Simulation summary

Compound & Symmetry & System & Theory & Result & experimental value \\
\hline
CsHgCl$_{3}$ (cesium mercury chloride) & I4/mcm & start: r²SCAN & GW (G0W0 from r²SCAN) & theoretical band gap 1.9 eV & - \\
TlMnF$_{4}$ (thallium manganese fluoride) & C2/c & - & r²SCAN+U & density 6.14 g/cm³; energy above competing phases -38 meV/atom & - \\
SrCa$_{2}$Cl$_{6}$ (strontium calcium chloride) & Immm & - & r²SCAN+rVV10 & formation energy -2.8 eV per atom & - \\
CsB$_{3}$S$_{5}$ & C2 & - & DFT-PBE & magnetic moment 0.0 μB per atom & - \\
CsNa$_{2}$TaSe$_{4}$ (cesium sodium tantalum selenide) & I$\bar{4}$2m & - & DFT (r2SCAN) & magnetic moment 0.0 μB per atom & - \\
Cs2KZn3As3 & P63/mcm & - & hybrid DFT (HSE06) & theoretical least direct gap 1.12 eV & - \\
FeCr2TiO6 & R3 & - & DFT (r2SCAN) & bulk modulus 221 GPa & - \\
Li$_{3}$Mn$_{7}$Cu$_{3}$P$_{7}$ (lithium manganese copper phosphide) & Cm & - & DFT (r2SCAN) & largest atomic moment 3.74 μB; magnetisation 0.00 T; size of the spin polarisation at Fermi level 0.0 % & - \\
KNaTi2O4 & R-3m & u: 5.1, double counting: following, kelvin: 600 & PBEsol+DMFT at 600 K with U = 5.1 eV, paramagnetic & paramagnet's gap by DMFT 0.0 eV; mass enhancement by DMFT 2.0; electronic heat capacity coefficient γ by DMFT, per formula unit 26.2 mJ/(mol K²); paramagnet's largest lasting local moment along one axis by DMFT 0.5 μB; largest instantaneous local moment along one axis by DMFT 1.34 μB & - \\
BaNa$_{2}$SiO$_{4}$ & I$\bar{4}$2m & ion: Na, by: vacancy, directions: 1 & a learned potential (on structures that it relaxed and DFT didn't) & migration barrier for Na by vacancies, by a learned potential 0.75 eV & - \\
Co$_{3}$Ge (cobalt germanide) & Fm$\bar{3}$m & - & DFT (r2SCAN) & magnetic moment 1.1 μB per atom & - \\
LiBeP & Pnma & - & LAK & magnetic moment 0.0 μB per atom & - \\
Rb$_{2}$PtAs$_{2}$ (rubidium platinum arsenide) & Cmcm & - & hybrid DFT (HSE06) & largest atomic moment 0.21 μB; magnetisation 0.09 T & - \\
Ba$_{2}$PdO$_{3}$ (barium palladium oxide) & Immm & - & DFT (r2SCAN) & magnetic moment 0.0 μB per atom & - \\
SrRhAl$_{4}$Si$_{2}$ (strontium rhodium aluminum silicide) & P4/mmm & no spin & DFT (r2SCAN) & formation energy -0.6 eV per atom & - \\
NdHfN$_{2}$ (neodymium hafnium nitride) & R$\bar{3}$m & - & DFT-PBE & shear modulus 131.8 GPa; Young's modulus 323 GPa & - \\
Co2MnO5 & C2/c & - & DFT-PBE & theoretical band gap 0.0 eV & - \\
B2 SrO & - & - & hybrid DFT (HSE06) & theoretical least direct gap 4.38 eV & SrO (NaCl structure, Fm-3m): smallest direct gap 5.79 eV (2 K, at X) \\
LiFe$_{2}$CuAs$_{2}$ (lithium iron copper arsenide) & P4/nmm & - & DFT (r2SCAN) & density 6.43 g/cm³; energy above competing phases 27 meV/atom; cohesive energy 3.68 eV/atom; states at Fermi level 0.47 per eV per atom & - \\
rock-salt LiCl & - & - & hybrid DFT (HSE06) & theoretical least direct gap 7.78 eV; density 2.11 g/cm³ & optical gap 8.6 eV (lowest absorption peak), density 2.068 g/cm³ (rock-salt, 298 K) \\
Mn$_{2}$Co$_{2}$Ga$_{3}$ intermetallic & I4/mmm & - & DFT (r2SCAN) & largest atomic moment 3.55 μB; magnetisation 0.00 T; size of the spin polarisation at Fermi level 0.0 %; lead of parallel spins over the best other order -6 meV per magnetic atom & - \\
SbCl4F & I-4 & - & r²SCAN+D4 & formation energy -1.2 eV per atom & - \\
Ca$_{2}$ThTe$_{4}$ (calcium thorium telluride) & C2/m & - & r²SCAN+rVV10 & volume 36 Å³ per atom & - \\
Rb$_{2}$TiMoF$_{6}$ (rubidium titanium molybdenum fluoride) & Fm$\bar{3}$m & - & DFT-PBE & magnetic moment 0.0 μB per atom & - \\
SCl$_{7}$Br & Cm & - & r²SCAN+D4 & density 2.30 g/cm³; energy above competing phases 50 meV/atom & - \\
CsInP$_{2}$ (cesium indium phosphide) & P2$_{1}$ & - & r²SCAN+rVV10 & magnetic moment 0.0 μB per atom & - \\
Be$_{3}$H$_{4}$ClF & P1 & - & hybrid DFT (HSE06) & theoretical band gap 7.0 eV & - \\
Ba2Mn3FeAs4 & P42/mcm & - & DFT (r2SCAN) & formation energy -0.9 eV per atom & - \\
NaAgPdF$_{6}$ (sodium silver palladium fluoride) & P312 & - & r²SCAN+rVV10 & density 4.56 g/cm³; energy above competing phases 53 meV/atom; cohesive energy 3.36 eV/atom & - \\
Sc$_{2}$CO & R$\bar{3}$m & - & hybrid DFT (HSE06) & theoretical band gap 0.3 eV & - \\
MnFe$_{3}$As$_{2}$ (manganese iron arsenide) & P4mm & - & DFT (r2SCAN) & formation energy -0.2 eV per atom & - \\
HgAl$_{2}$CrF$_{8}$ (mercury aluminum chromium fluoride) & Cmmm & - & hybrid DFT (HSE06) & magnetic moment 0.0 μB per atom & - \\